{"formula": "wurtzite ZnO", "sg": "P63mc", "xc": "r2SCAN meta-GGA", "hole conductivity effective mass (directional harmonic mean) [m0]": 0.566, "experimental value": "hole mass = 0.59 m_e (wurtzite, single value)"}
{"formula": "ordered W₀.₄Mo₀.₆N", "sg": "P6̄m2", "xc": "r2SCAN meta-GGA", "DOS within ~0.2 eV of E_F [states/eV per atom]": 0.581}
{"formula": "Cd₂Ge₃O₈", "sg": "C2/m", "case": "uniaxial strain ∥ [100]: +2.4%, transverse dimensions constant", "xc": "DFT (PBEsol)", "calculated E_g (direct) [eV]": 1.554}
{"formula": "TlHF2", "sg": "P63/mmc", "xc": "DFT (PBEsol)", "E_form [eV/atom]": -1.71}
{"formula": "BaLaKS₃ (barium lanthanum potassium sulfide)", "sg": "Cmcm", "xc": "DFT (PBEsol)", "remark": "doubtful: the cell's symmetry or starting geometry may have kept it from a lower structure", "average volume per atom [Å³ per atom]": 51.6}
{"formula": "C10H15N3S8", "sg": "P1", "xc": "RS-DDH", "calculated E_g [eV]": 3.55}
{"formula": "Mg-Pt-In compound Mg₃Pt₂In₂", "sg": "R3̄m", "case": "lattice fixed to that of Mg₃Ni₂In₂", "xc": "r2SCAN+rVV10", "DOS within ~0.2 eV of E_F [states/eV per atom]": 0.262}
{"formula": "La-Hf-Rh-Sn compound La₂HfRh₄Sn₃", "sg": "P4̄m2", "xc": "r2SCAN meta-GGA", "DOS within ~0.2 eV of E_F [states/eV per atom]": 0.592}
{"formula": "Mg2Ge2P3As", "sg": "Pm", "case": "P1 order with 58% unlike pairs", "xc": "B1WC", "remark": "doubtful: it includes the strain energy of another functional's geometry", "energy relative to the C2 ordering [meV/atom]": 86.61}
{"formula": "Co2Pt2Ni3Al7", "sg": "P4/mmm", "xc": "r2SCAN meta-GGA", "calculated density [g/cm3]": 8.379, "⟨d_NN⟩ [Å]": 2.495, "unit-cell parameter a [Å]": 2.856, "unit cell dimension c [Å]": 21.21, "average Co-site bond length (14 nearest neighbors) [Å]": 2.652}
{"formula": "RbMnBiCl6", "sg": "P312", "xc": "DFT (PBEsol)", "K_0 [GPa]": 15}
{"formula": "Cd4ZnSeTe4", "sg": "Cm", "xc": "Stillinger-Weber (force field)", "lowest optical-branch frequency at the BZ center (negative for an imaginary mode) [cm^-1]": 57.17}
{"formula": "HfPt₂Se₄Te₂", "sg": "Cm", "xc": "HSE06+D3(BJ)", "calculated E_g [eV]": 0.46}
{"formula": "HfTi₃C₃Si", "sg": "R3m", "xc": "HSE06 hybrid DFT", "DOS within ~0.2 eV of E_F [states/eV per atom]": 0.239}
{"formula": "M'-yttrium tantalate", "case": "strained +3.6% in shear between [100] and [010]", "xc": "DFT (PBEsol)", "calculated E_g (direct) [eV]": 4.396, "experimental value": "unstrained YTaO4 (C2/c): band gap = 5.0 eV (transmittance)"}
{"formula": "Cd₅OTe₄", "sg": "I4̄m2", "case": "uniaxial strain ε = -3.6% along [001]", "xc": "r2SCAN meta-GGA", "average volume per atom [Å³ per atom]": 29.8}